Task: estimate the TPSSh result for C₁₆H₂₄I₄CuN₂ (C2).
Answer: magnetic moment 0.02 μB per atom

Task: estimate the HSEsol result for Al₅SiS₄ (I4/m) (at 8 GPa).
Answer: theoretical VBM–CBM gap 0.00 eV

Q: What does B3LYP give for copper cadmium aluminum selenide (CuCdAlSe₃) (Cm)?
A: The theoretical VBM–CBM gap is 1.71 eV.

Q: What does LDA give for ScHSSe (Cmc2₁) (+2% biaxial strain in the (010) plane)?
A: The effective mass of electrons is 1.02 m0.

Q: What does MACE-MPA-0 (machine-learned potential) give for CsIBr (C2/m) (C2/m order with 50% unlike pairs)?
A: The volume is 55.3 Å³ per atom.

Q: What does PBEsol give for Zn2SiTe4 (I-42m)?
A: The Debye temperature (elastic) is 200.3 K.

Task: estimate the r2SCAN+D3(BJ) result for TaPt₃S₃Se₅ (P3m1).
Answer: volume 20.8 Å³ per atom

Q: What does PET-OMAD-S (machine-learned potential) give for Au₃BrI₂ (Imm2)?
A: The volume is 32.1 Å³ per atom.

Q: What does SCAN give for Au₂Ag₃ intermetallic (P2/m) (remark: doubtful: the k-mesh, or the interpolation on it, may be too coarse)?
A: The N(E) within ~0.2 eV of E_F is 0.240 states/eV per atom.

Task: estimate the PBEsol result for CdFeIr2 (Fm-3m).
Answer: D_calc 15.58 g/cc, average nearest-neighbor distance 2.675 Å, lattice parameter along the a axis 6.177 Å and Cd-site bond length averaged over the 8 nearest neighbours 2.675 Å

Task: estimate the PBEsol result for PuNi3-type YNi₃.
Answer: magnetic moment 0.02 μB per atom
As measured, YNi3 (R-3m) has a saturation moment per atom of 0.03 μB (magnetic measurement).

Task: estimate the PBEsol result for RaMnTeO6 (P312) (at 2 GPa).
Answer: volume 14.7 Å³ per atom

Q: What does HSE06 give for Ni₅AgCu₄Al₂ intermetallic (Cm)?
A: The volume is 11.9 Å³ per atom.

Q: What does SevenNet-0 (machine-learned potential) give for MnIrCoSn intermetallic (F4̄3m)?
A: The heat of formation is -0.17 eV/atom.

Q: What does PBEsol give for InVO4 (Cmcm) (at 10 GPa)?
A: The volume is 12.0 Å³ per atom.
When InVO4 (Cmcm) at ambient pressure is measured, the volume is 13.53 Å³/atom (diffraction).

Task: estimate the r2SCAN result for Fe5Ga2Al (I4/mmm) (spins ferromagnetic) (remark: doubtful: it relaxed to a cell whose proportions differ from the given one's by over 8%).
Answer: heat of formation -0.08 eV/atom